DFT results

compound  space group  system  method  formation energy per atom [eV atom⁻¹]  experiment
WBa2O3F4  Cc  -  r2SCAN+rVV10  -3.5  -
NbAgRb2Te4  Fddd  -  r2SCAN+rVV10  -0.8  -
CdZn7Ta8O28  C2  no spin  r2SCANh  -2.5  -
ZrIn8Bi8Sr7Ba8O48  P1  -  B3LYP  -2.0  -
H12O4PtHfF12  P-1  -  r2SCAN+rVV10  -1.9  -
ruarsite (RuAsS)  P2_1/c  -  r2SCAN+rVV10  -0.6  -
In5PtY  P4/mmm  -  DFT (r2SCAN)  -0.5  -
W3Sr5O14  Aea2  -  DFT (r2SCAN)  -2.9  -
Hg3Th  P6_3/mmc  -  DFT (r2SCAN)  -0.3  -
V6Li3O16  Pm  -  DFT (r2SCAN)  -2.5  -
Pt5Ba  P6/mmm  -  DFT (r2SCAN)  -0.6  -
ramsdellite TiO2  Pnma  spin polarisation off  DFT (r2SCAN)  -3.3  TiO2 (P42/mnm): formation enthalpy = -943.9 kJ/mol (298 K, CODATA review of thermochemical data)